DFT results

Within HSE06, NbVGe₂Sb₂ (P4mm) is found to have a calculated band gap of 0.00 eV.

The (100) facet of SrPtCuAs₂ (P4/nmm) (4.3 Å film) was studied in N12, where its calculated band gap equals 0.00 eV.

Within HSE06, the (001) surface of Au5Zn2 (C2/c) (11.0 Å film) is found to have a calculated band gap of 0.00 eV.

Within SG4, the (110) facet of Sc₄Te₄Se (C2/m) (3.8 Å film) is found to have a calculated band gap of 0.00 eV.

Within r2SCAN, Ag₄AlGa₃Te₈ (Cm) is found to have a calculated band gap of 0.00 eV.

Within vdW-DF3-opt2, an isolated sheet of Mo₂S₃Se (Pmc2₁) (4 layers) is found to have a calculated band gap of 0.39 eV. As measured, Mo2S3Se (alloy, P63/mmc) has an optical gap of 1.79 eV (1 layer, photoluminescence).

The (112̄0) facet of Cr₂SbTe₆ (P3̄1m) (10.5 Å film) was studied in HSE06 (remark: not the ground state), where its calculated band gap equals 0.00 eV.

The (112̄0) facet of WC-type ZrSe (P6̄m2) (15.9 Å film) was studied in HSE06, where its calculated band gap equals 0.27 eV.

The (001) facet of NbAu₂ (I4/mmm) (18.1 Å film) was studied in HISS, where its calculated band gap equals 0.00 eV.

antiperovskite Sr₃SnO (Pm3̄m) was studied in PBE0, where its calculated band gap equals 0.85 eV.

Within HSE06, the (010) facet of Sc₆BiSe₃ (P2₁/m) (7.7 Å film) is found to have a calculated band gap of 0.00 eV.

The (101) facet of iron indium sulfide (I4̄2m) (4.9 Å film) was studied in PBEsol+DMFT, where its calculated band gap equals 0.34 eV. Experimentally, bulk FeIn2S4 (alloy, Fd-3m) has a band gap of 1.38 eV (300 K, optical transmission).

Within HSE06, the (110) surface of Hf4Zr3Ti (Pmn21) (10.6 Å film) is found to have a calculated band gap of 0.00 eV.

Within HSE06, Zn4SeTeS2 (Cm) is found to have a calculated band gap of 2.04 eV.

Cu₂ZnGeTe₄ (C2) was studied in SCAN0, where its calculated band gap equals 1.17 eV.

Within HISS, the (100) surface of Pb4SSe3 (P21/m) (8.6 Å film) is found to have a calculated band gap of 1.85 eV.

Within BEEF-vdW, CeAl₂Ge₂ (P3̄m1) is found to have a calculated band gap of 0.00 eV.

Within TASK, the (001) surface of Pd8CuSi2 (Immm) (5.7 Å film) is found to have a calculated band gap of 0.00 eV.

Within HSE06, the (110) facet of Zr₄ZnIn (C2/m) (10.9 Å film) is found to have a calculated band gap of 0.00 eV.

WInO₄ (P3̄m1) was studied in HSE06, where its calculated band gap equals 5.21 eV.

Within r2SCAN+rVV10, SrNi₄P₂ (Cmmm) is found to have a calculated band gap of 0.00 eV.

The (001) surface of Y3Cu4Si2 (C2/m) (7.7 Å film) was studied in LDA, where its calculated band gap equals 0.00 eV.

The (112̄0) facet of CdZn₃Se₂Te₂ (R3m) (8.4 Å film) was studied in r2SCAN, where its calculated band gap equals 2.07 eV.

Within HISS, CeAu₄ZnGa (I4̄m2) is found to have a calculated band gap of 0.00 eV.